Calculated properties

B20 PdAl / HSE06 / energy of formation -1.09 eV per atom [measured: PdAl (phase not stated): formation enthalpy = -180 kJ/mol]
L10 FePt (P4/mmm), +3% uniaxial strain along [100] / optB88-vdW / volume 14.2 Å³ per atom [measured: unstrained FePt (P4/mmm): volume = 13.80 Å³/atom (diffraction)]
AlScGa (P63/mmc) / HSE06 / energy of formation -0.37 eV per atom
Na2TiF6 (P-62m) / r²SCAN (remark: doubtful: two programs disagree under PBEsol) / static permittivity 17.2